DFT results

compound, space group, experiment, functional, volume per atom [A^3/atom]
SrV₃O₈, #12, -, r²SCAN+U, 14
YS₂, #12, -, HSE, 23
ScNb₂O₆, #136, -, r²SCAN+rVV10, 12
BaSr₂Ti₂O₇, #139, -, r²SCAN, 13
CdSiAsP, Cc, -, r²SCAN, 23
AgSbTeO₆, #163, -, r²SCAN, 14
ordered PtCd₀.₅Zn₀.₅, #123, volume = 15.22 Å³/atom (diffraction), r²SCAN, 16
K₅AsS₄Br₂, #38, -, r²SCAN+rVV10, 32
CaPrCrO₄, #36, -, r²SCAN+U, 13
Sb₂OSeS, #12, -, HSE06+D3, 21
PrCdPO, #166, -, r²SCAN+rVV10, 20
Y₄As₃S, #139, -, r²SCAN+rVV10, 24
InV2O6, C2/m, -, r²SCAN, 11
ZnSc₂O₄, #227, -, r²SCAN+rVV10, 12
Sr₂Pd₂Zn₁₅, #166, -, r²SCAN, 16
langasite-type La₃Zn₃Ge₂SbO₁₄, -, La3Zn3Ge2SbO14 (C2): volume = 13.53 Å³/atom (diffraction), HSE, 14